DFT results

At the r2SCAN meta-GGA level, NaLiH2 (R-3m) shows a magnetic moment of 0.00 μ_B/atom.

At the r2SCAN meta-GGA level, CuMgCl3 (R-3c) shows a magnetic moment of 0.00 μ_B/atom.

At the r2SCAN meta-GGA level, Tl2S (P63mc) shows a magnetic moment of 0.00 μ_B/atom.

According to r2SCAN+rVV10, DyOCl (R-3m) (remark: 4f moments left out) has a magnetic moment of 0.00 μ_B/atom. Experiment gives DyOCl (tetragonal PbFCl-type, P4/nmm) a saturation moment per atom of 3.067 μB (single crystal, in a saturating field, along a, 2 K, magnetometry).

At the r2SCAN meta-GGA level, NaCaAlF6 (sodium calcium aluminum fluoride) (P312) shows a magnetic moment of 0.00 μ_B/atom.

According to r2SCAN+rVV10, the Na-Mg-Bi compound Na4MgBi2 (R3m) has a magnetic moment of 0.00 μ_B/atom.

At the r2SCAN meta-GGA level, BaMg3In2 (P6/mmm) shows a magnetic moment of 0.00 μ_B/atom.

According to r2SCAN+rVV10, GeSbTe2Cl (R3m) has a magnetic moment of 0.00 μ_B/atom.

According to r2SCAN meta-GGA, LaGaSi (lanthanum gallium silicide) (P-6m2) has a magnetic moment of 0.00 μ_B/atom.

According to r2SCAN+rVV10, damaraite (Pb3O3HCl) has a magnetic moment of 0.00 μ_B/atom.

At the r2SCAN+rVV10 level, AgScS2 (silver scandium sulfide) (R3m) shows a magnetic moment of 0.00 μ_B/atom.

At the HSE06 hybrid DFT level, PO2 (Pnma) shows a magnetic moment of 0.00 μ_B/atom.

According to r2SCAN+rVV10, LaPdSnH2 (lanthanum palladium tin hydride) (P6_3/mmc) has a magnetic moment of 0.00 μ_B/atom.

According to r2SCAN+D4, YOBr (R-3m) has a magnetic moment of 0.00 μ_B/atom.

At the DFT (PBEsol) level, the Lu-Pt-Zn compound LuPtZn (Pnma) shows a magnetic moment of 0.00 μ_B/atom.

At the HSE06 hybrid DFT level, Na2B2O5H2 (P2/c) shows a magnetic moment of 0.00 μ_B/atom.

According to r2SCAN meta-GGA, Ti2CuSb3 (titanium copper antimonide) (P-4m2) (remark: the magnetic order is undecided) has a magnetic moment of 0.08 μ_B/atom.

According to r2SCAN meta-GGA, Ti2NbN3 (titanium niobium nitride) (P-3m1) has a magnetic moment of 0.00 μ_B/atom.

At the r2SCAN+rVV10 level, LuYSb2 (lutetium yttrium antimonide) (P4/mmm) shows a magnetic moment of 0.00 μ_B/atom.

According to r2SCAN meta-GGA, antifluorite Na2Se (Fm-3m) has a magnetic moment of 0.00 μ_B/atom.

At the DFT (PBEsol) level, ThBe2Ge2 (thorium beryllium germanide) (I4/mmm) shows a magnetic moment of 0.00 μ_B/atom.

According to optB86b-vdW, AuSiAs (Cc) has a magnetic moment of 0.00 μ_B/atom.

At the DFT (PBE) level, LiBeSi (lithium beryllium silicide) (P4/nmm) shows a magnetic moment of 0.00 μ_B/atom.

At the r2SCAN meta-GGA level, BaSiN2 (Cmce) shows a magnetic moment of 0.00 μ_B/atom.